Calculated properties

Within DFT (PBEsol), the point defect C<sub>i</sub><sup>0</sup> in TiMnPd<sub>14</sub> [P4/mmm, No. 123] (cell size N<sub>atoms</sub> = 32) is found to have a density of states within about 0.4 eV of the Fermi level of 0.932 states/eV per atom, a spin polarisation near the Fermi level of 0.53 % and a largest spin moment on one atom of 3.779 μB. Within DFT (PBEsol), the point defect V<sub>Mo</sub><sup>0</sup> (site 6 of 6) in TiNbMo<sub>14</sub> [Cmmm, No. 65] (cell size N<sub>atoms</sub> = 32) is found to have a density of states within about 0.4 eV of the Fermi level of 0.643 states/eV per atom. Zr<sub>2</sub>Sn<sub>3</sub>Se<sub>10</sub> [C2/m, No. 12] was studied in r²SCAN+D3(BJ), where its lattice constant a equals 23.29 Å, its lattice constant b equals 3.807 Å and its lattice constant c equals 9.153 Å. Vanadium replacing Co (6-fold site) in Hf<sub>4</sub>Co<sub>7</sub>Ge<sub>6</sub> [Im-3m, No. 229] (7.14% V substitution) was studied in r²SCAN+SOC, where its density of states within about 0.4 eV of the Fermi level equals 0.473 states/eV per atom. The point defect Sr<sub>Mg</sub> in MgVI<sub>4</sub> [R-3m, No. 166] (substitution level 1/4) was studied in DFT (LDA), where its net spin moment of the cell equals 12 μB and its largest spin moment on one atom equals 2.854 μB. V<sub>2</sub>Ru<sub>3</sub>Ge<sub>2</sub> [R3m, No. 160] was studied in PET-OMAD-S (machine-learned potential) (remark: without LO-TO splitting), where its highest zone-center phonon frequency equals 286 cm⁻¹. The point defect Rh<sub>Ga</sub><sup>0</sup> in Li<sub>2</sub>RhGa [F-43m, No. 216] (32-atom host supercell, chemical potentials taken from the elemental phases) was studied in SCAN+rVV10 (remark: doubtful: the cell isn't fully relaxed), where its formation energy equals 1.9 eV. Within SCAN, BaPdSi [P213] is found to have a density of states within about 0.4 eV of the Fermi level of 0.309 states/eV per atom. Experimentally, BN (F-43m) has a volume of 5.91 Å³/atom (diffraction). BN [P-6m2] was studied in rVV10, where its volume equals 9 Å³ per atom. SnGe<sub>4</sub>S<sub>2</sub>Se<sub>3</sub> [R3m, No. 160] was studied in r²SCAN-L (remark: doubtful: it includes the strain energy of another functional's geometry), where its formation energy equals -0.2 eV per atom. A (10-10) film of Hf6AgSb2 (about 13 Å thick (on the ordered crystal's own axes), with Sc for the outermost Hf) was studied in DFT (PBEsol), where its density of states within about 0.2 eV of the Fermi level equals 0.958 states/eV per atom. Within DFT (r2SCAN), HfCoAl [P31m, No. 157] is found to have a density of states within about 0.4 eV of the Fermi level of 0.662 states/eV per atom. The point defect V<sub>Li</sub><sup>0</sup> in Na<sub>2</sub>LiRhH<sub>6</sub> [Fm-3m, No. 225] (cell size N<sub>atoms</sub> = 40) was studied in DFT (PBEsol), where its calculated widest gap near the Fermi level equals 2.623 eV and its calculated gap between filled and empty levels equals 0.000 eV. Within SevenNet-l3i5 (machine-learned potential), the Co<sub>2</sub>Cu<sub>2</sub>Al (0 0 1) surface [I4/mmm, No. 139] (7.1 Å thick film) is found to have a surface energy of 1.0 J/m². Within DFT (PBEsol), YRuSi [P4/nmm, No. 129] is found to have a lowest optical phonon at the zone centre (negative if imaginary) of 130.6 cm⁻¹. CaBiSbO<sub>4</sub> [C2/m, No. 12] was studied in DFT (r2SCAN), where its mean distance from Sb to its 3 nearest neighbours equals 2.063 Å.